Calculated properties

According to DFT-PBEsol, orthorhombic InSmBa2Se5 (space group No. 36) has a formation energy of -1.64 eV per atom.
At the LAK level, orthorhombic iridium(IV) selenide (IrSe2) (space group No. 62) shows a formation energy of -0.39 eV per atom.
When BaWO4 (I41/a) is measured, the formation enthalpy is -1703 kJ/mol (298 K). At the rVV10 level, scheelite-type barium tungsten oxide shows a formation energy of -2.86 eV per atom.
When HgF (I4/mmm) is measured, the formation enthalpy is -242.7 kJ/mol (tetragonal, 298 K). At the r2SCAN0 level, tetragonal dimercury difluoride (HgF) (space group No. 139) shows a formation energy of -1.41 eV per atom.
At the r2SCANh level, cubic silicon diphosphate (space group No. 205) shows a formation energy of -2.50 eV per atom.
Experimentally, OsO4 (C2/c) has a formation enthalpy of -394.1 kJ/mol. According to r2SCAN0, monoclinic osmium tetraoxide (OsO4) (space group No. 15) has a formation energy of -0.79 eV per atom.
At the BEEF-vdW level, Nb4AlC3 (space group P63/mmc) shows a formation energy of -0.56 eV per atom.
According to r2SCAN+D4, cubic TaTl3S4 (space group No. 217) has a formation energy of -0.82 eV per atom.
At the r2SCANh level, monoclinic Ta2K3AsSe11 (space group No. 9) shows a formation energy of -0.88 eV per atom.
Measurements on CaGeO3 (triclinic, P-1) find a formation enthalpy of -1285.3 kJ/mol (298 K). According to r2SCANh, calcium metagermanate perovskite (space group No. 62) has a formation energy of -2.48 eV per atom.
At the r2SCAN, corrected for spin-orbit coupling level, BiCdO2Cl (space group P21/m) shows a formation energy of -1.30 eV per atom.
Measurements on CuAl2 (I4/mcm) find a formation enthalpy of -9.75 kcal/mol (298 K). According to MS2, θ-copper dialuminide has a formation energy of -0.19 eV per atom.
As measured, LaSe (Fm-3m) has a formation enthalpy of -405 kJ/mol, or -2.099 eV/atom (cubic, 298 K). According to MACE-MPA-0 (a learned potential that was trained on PBE), at its own relaxed structure and not DFT's, NaCl-type lanthanum monoselenide has a formation energy of -2.02 eV per atom.
In experiments on TaN (phase not stated), the formation enthalpy is -58.2 kcal/mol, or -1.26 eV/atom (298 K). At the LAK level, delta-tantalum(III) nitride (space group No. 225) shows a formation energy of -0.81 eV per atom.
Experiment gives Nd2Te3 (phase not stated) a formation enthalpy of -190 kcal/mol (298 K). At the AM05 level, orthorhombic dineodymium tritelluride (Nd2Te3) (space group No. 62) shows a formation energy of -1.45 eV per atom.
Experiment gives NdFeO3 (Pnma) a formation enthalpy of -1360 kJ/mol (compiled experimental thermochemistry). According to HSEsol, neodymium orthoferrite (NdFeO3) has a formation energy of -2.77 eV per atom.
In experiments on Pd3Hf (P63/mmc), the formation enthalpy is -354 kJ/mol (powder, direct synthesis calorimetry). At the AM05 level, D024 Pd3Hf (space group No. 194) shows a formation energy of -0.91 eV per atom.
According to r2SCAN+D4, monoclinic potassium ytterbium double tungstate (KYbW2O8) (space group No. 15) has a formation energy of -2.70 eV per atom.
At the DFT-PBEsol level, hexagonal FeGe (space group P6/mmm) shows a formation energy of -0.18 eV per atom.
At the r2SCAN+D4 level, monoclinic Al4W (space group No. 8) shows a formation energy of -0.15 eV per atom.
According to vdW-DF3-opt2, Nowotny chimney-ladder Mn15Si26 has a formation energy of -0.43 eV per atom.
According to DFT-PBEsol, Na2In2GeSe6 (space group Cc) has a formation energy of -0.66 eV per atom.
In experiments on GaN (P63mc), the formation enthalpy is -160 kJ/mol, or -0.81 eV/atom (298 K, thermochemical tables). According to DFT-HSE06, zinc-blende gallium mononitride (space group No. 216) has a formation energy of -0.55 eV per atom.
Experiment gives NbSi2 (P6222) a formation enthalpy of -32.1 kcal/mol (298 K). At the PET-OMATPES (a learned potential that was trained on r2SCAN), at its own relaxed structure and not DFT's level, hexagonal niobium disilicide shows a formation energy of -0.52 eV per atom.
Experimentally, YIr (Pm-3m) has a formation enthalpy of -0.683 eV/atom (powder, direct synthesis calorimetry at 1473 K). According to BLYP, B2 YIr (space group Pm-3m) has a formation energy of -1.00 eV per atom.
As measured, Cr5B3 (I4/mcm) has a formation enthalpy of -248.9 kJ/mol (tetragonal, 298 K). At the PET-OMat (a learned potential that was trained on PBE), at its own relaxed structure and not DFT's level, Cr5B3 (space group I4/mcm) shows a formation energy of -0.45 eV per atom.
At the optB88-vdW level, orthorhombic GaGd4SbS9 (space group No. 41) shows a formation energy of -1.70 eV per atom.
Experimentally, Y5Sn3 (P63/mcm) has a formation enthalpy of -582.4 kJ/mol (calorimetry). At the BEEF-vdW level, Y5Sn3 (space group P63/mcm) shows a formation energy of -0.74 eV per atom.
Experimentally, MnCo2Si (Fm-3m) has a formation enthalpy of -169.6 kJ/mol (powder, 298 K, high-temperature direct synthesis calorimetry). At the PET-OMat (a learned potential that was trained on PBE), at its own relaxed structure and not DFT's level, Heusler MnCo2Si shows a formation energy of -0.43 eV per atom.
As measured, SbF3 (Ama2) has a formation enthalpy of -915.5 kJ/mol (orthorhombic, 298 K). According to DFT-PBEsol, orthorhombic Swarts reagent (SbF3) (space group No. 40) has a formation energy of -2.31 eV per atom.
In experiments on BiSeI (Pnma), the formation enthalpy is -27.2 kcal/mol, or -0.393 eV/atom (vapour pressure measurement). According to DFT-PBEsol, orthorhombic bismuth selenide iodide (BiSeI) (space group No. 62) has a formation energy of -0.41 eV per atom.
According to DFT-r2SCAN, 1T-zirconium(IV) selenide has a formation energy of -1.58 eV per atom.